Simulation summary

In$_2$AlP$_3$ [I$\bar{4}$m2]
functional: GGA-PBEsol
volume per atom: 23.6 Å³ per atom

In$_2$AlPAs$_2$ [I$\bar{4}$m2]
functional: SevenNet-0 (machine-learned potential)
volume per atom: 26.3 Å³ per atom

hcp Y [P63/mmc]
functional: GGA-PBEsol
volume per atom: 31.3 Å³ per atom
experimental value: volume = 33.01 Å³/atom (diffraction)

TiMoN$_2$ [Imm2], (001)-plane biaxial strain: -0.8%
functional: r2SCAN+rVV10
volume per atom: 9.6 Å³ per atom

TiMoHfC [P6$_3$mc]
functional: GGA-PBEsol
volume per atom: 14.7 Å³ per atom

Nb2InC MAX phase [P63/mmc]
functional: GGA-PBEsol
volume per atom: 15.5 Å³ per atom

InAl2NAs2 [I-4m2], +2% biaxial strain in the (001) plane
functional: GGA-PBEsol
volume per atom: 19.2 Å³ per atom

K$_4$CdAs$_2$ [R$\bar{3}$m]
functional: GGA-PBEsol
volume per atom: 37.1 Å³ per atom
experimental value: volume = 38.42 Å³/atom (diffraction)

rock-salt PbSe [Fm$\bar{3}$m], +1.2% uniaxial deformation along [001]
functional: GGA-PBEsol
volume per atom: 28.7 Å³ per atom
experimental value: unstrained PbSe (Fm-3m): volume = 28.67 Å³/atom (298 K, diffraction)

ordered Sn$_{0.25}$Si$_{0.75}$ [P3m1], (0001)-plane biaxial strain: -0.8%
functional: GFN1-xTB (tight binding)
volume per atom: 23.9 Å³ per atom

NaLiS [F$\bar{4}$3m]
functional: GGA-PBE
volume per atom: 20.0 Å³ per atom

Ta3WC2 [P3m1]
functional: PET-MAD-S 1.6 (machine-learned potential)
volume per atom: 13.4 Å³ per atom

Mo$_3$Ag [Pm$\bar{3}$m]
functional: PBE+SOC
volume per atom: 15.9 Å³ per atom

3C-Ag, at 3 GPa
functional: SCC-DFTB (tight binding)
volume per atom: 18.7 Å³ per atom
experimental value: Ag (Fm-3m) at ambient pressure: volume = 17.05 Å³/atom (293 K, diffraction)

NaCl-type HfC, (001)-plane biaxial strain: +1%
functional: PET-OMAD-S (machine-learned potential)
volume per atom: 12.5 Å³ per atom

2H-SnS$_2$, at 1 GPa
functional: PET-MAD-S 1.6+D3(BJ) (machine-learned potential)
volume per atom: 22.2 Å³ per atom

ZrTiN [Pmn2$_1$]
functional: BLYP
volume per atom: 14.9 Å³ per atom

B$_3$N$_2$As [I$\bar{4}$m2]
functional: GFN1-xTB (tight binding)
volume per atom: 8.2 Å³ per atom

NbAsP [Cm]
functional: PET-OMAD-S (machine-learned potential)
volume per atom: 16.7 Å³ per atom

YPb$_3$ [Pm$\bar{3}$m]
functional: GGA-PBEsol
volume per atom: 27.8 Å³ per atom
experimental value: volume = 28.05 Å³/atom (diffraction)

hcp Cd, +1.6% uniaxial deformation along [0001]
functional: PET-OMat-S (machine-learned potential)
volume per atom: 22.8 Å³ per atom
experimental value: unstrained Cd (P63/mmc): volume = 21.59 Å³/atom (diffraction)

GaBAs$_2$ [P$\bar{4}$m2]
functional: GGA-PBE
volume per atom: 18.5 Å³ per atom

B1 PbS, at 3 GPa
functional: GGA-PBEsol
volume per atom: 24.5 Å³ per atom
experimental value: PbS (Fm-3m) at ambient pressure: volume = 26.15 Å³/atom (diffraction)

Pt [Fm$\bar{3}$m], at 20 GPa
functional: DFT-LDA
volume per atom: 14.0 Å³ per atom
experimental value: Pt (Fm-3m) at ambient pressure: volume = 15.09 Å³/atom (diffraction)